Simulation summary

DFT (r2SCAN) gives Na2ScInCl6 in #146 (on the lattice of Na2ScInBr6) (remark: without LO-TO splitting) a highest phonon wavenumber at q = 0 (without LO–TO splitting) of 265 cm^-1.
DFT (r2SCAN) predicts that MnRu4Ga3 in R-3m (on the lattice of MnCo4Ga3) (remark: without LO-TO splitting) has a highest phonon wavenumber at q = 0 (without LO–TO splitting) of 317 cm^-1.
hybrid DFT (HSE06) predicts that Au2CdGeS3Se in #8 (remark: without LO-TO splitting) has a highest phonon wavenumber at q = 0 (without LO–TO splitting) of 392 cm^-1.
r2SCAN+D3(BJ) predicts that LiAuCl2 in #122 (on the lattice of LiAgCl2) (remark: without LO-TO splitting) has a highest phonon wavenumber at q = 0 (without LO–TO splitting) of 363 cm^-1.
rVV10 predicts that SF6 in Im-3m (at 8 GPa) (remark: without LO-TO splitting) has a highest phonon wavenumber at q = 0 (without LO–TO splitting) of 836 cm^-1.
SevenNet-l3i5 (machine-learned potential) gives K2NaInBr4 in P2/m (remark: without LO-TO splitting) a highest phonon wavenumber at q = 0 (without LO–TO splitting) of 128 cm^-1.
DFT (r2SCAN) predicts that Hg3S2Se in #36 (remark: without LO-TO splitting) has a highest phonon wavenumber at q = 0 (without LO–TO splitting) of 271 cm^-1.
DFT (r2SCAN) predicts that Sn7S2SeTe4 in #160 (remark: without LO-TO splitting) has a highest phonon wavenumber at q = 0 (without LO–TO splitting) of 206 cm^-1.
DFT (r2SCAN) predicts that SrCa2Ga4 in #71 (+1.2% biaxial strain in the (001) plane) (remark: doubtful: the k-mesh, or the interpolation on it, may be too coarse; without LO-TO splitting) has a highest phonon wavenumber at q = 0 (without LO–TO splitting) of 204 cm^-1.
DFT (LDA) gives Y2Ni2GeSi in P-6m2 (remark: without LO-TO splitting) a highest phonon wavenumber at q = 0 (without LO–TO splitting) of 332 cm^-1.
DFT-PBEsol predicts that Ba2LuAsO6 in #225 (remark: without LO-TO splitting) has a highest phonon wavenumber at q = 0 (without LO–TO splitting) of 724 cm^-1.
DFT-PBEsol gives TaMo8 in #139 (at 4.5 GPa) (remark: without LO-TO splitting) a highest phonon wavenumber at q = 0 (without LO–TO splitting) of 281 cm^-1.
MACE-MPA-0 (machine-learned potential) predicts that Ta2B in #160 (remark: doubtful: it relaxed to a cell whose proportions differ from the given one's by over 8%; without LO-TO splitting) has a highest phonon wavenumber at q = 0 (without LO–TO splitting) of 731 cm^-1.
DFT (LDA) predicts that Al2SiTe in #122 (remark: without LO-TO splitting) has a highest phonon wavenumber at q = 0 (without LO–TO splitting) of 471 cm^-1.
PET-MAD-S 1.6 (machine-learned potential) predicts that Nb2Pt in I4/mcm (remark: without LO-TO splitting) has a highest phonon wavenumber at q = 0 (without LO–TO splitting) of 264 cm^-1.
As measured, unstrained ZnS (F-43m) has a highest zone-centre phonon of 277 cm⁻¹ (Raman scattering at room temperature). MACE-MPA-0 (machine-learned potential) gives 8H-ZnS in P63mc (-3.6% biaxial strain in the (10-10) plane, other dimensions held) (remark: without LO-TO splitting) a highest phonon wavenumber at q = 0 (without LO–TO splitting) of 360 cm^-1.
DFT (r2SCAN) predicts that CaZrO3 in #167 (on the lattice of SrZrO3) (remark: without LO-TO splitting) has a highest phonon wavenumber at q = 0 (without LO–TO splitting) of 736 cm^-1.
DFT (r2SCAN) gives Be2Zn3S4Se in I-4m2 (remark: without LO-TO splitting) a highest phonon wavenumber at q = 0 (without LO–TO splitting) of 593 cm^-1.
DFT (r2SCAN) gives Cd4SnSe3Te2 in #160 (on the lattice of Pb4SnSe3Te2) (remark: doubtful: a control may not isolate what it is meant to, or may not be quite as described; without LO-TO splitting) a highest phonon wavenumber at q = 0 (without LO–TO splitting) of 152 cm^-1.
DFT (r2SCAN) predicts that ZnPt5P in #123 (remark: without LO-TO splitting) has a highest phonon wavenumber at q = 0 (without LO–TO splitting) of 337 cm^-1.
hybrid DFT (HSE06) predicts that CsCuSe in #63 (-2.4% uniaxial strain along [100]) (remark: without LO-TO splitting) has a highest phonon wavenumber at q = 0 (without LO–TO splitting) of 324 cm^-1.
EAM (force field) predicts that MoAg in #11 (remark: doubtful; without LO-TO splitting) has a highest phonon wavenumber at q = 0 (without LO–TO splitting) of 190 cm^-1.
SevenNet-l3i5 (machine-learned potential) predicts that FeAu3 in #139 (remark: without LO-TO splitting) has a highest phonon wavenumber at q = 0 (without LO–TO splitting) of 196 cm^-1.
DFT-PBEsol gives SrAuSb in P-6m2 (+1.6% uniaxial strain along [11-20]) (remark: without LO-TO splitting) a highest phonon wavenumber at q = 0 (without LO–TO splitting) of 155 cm^-1.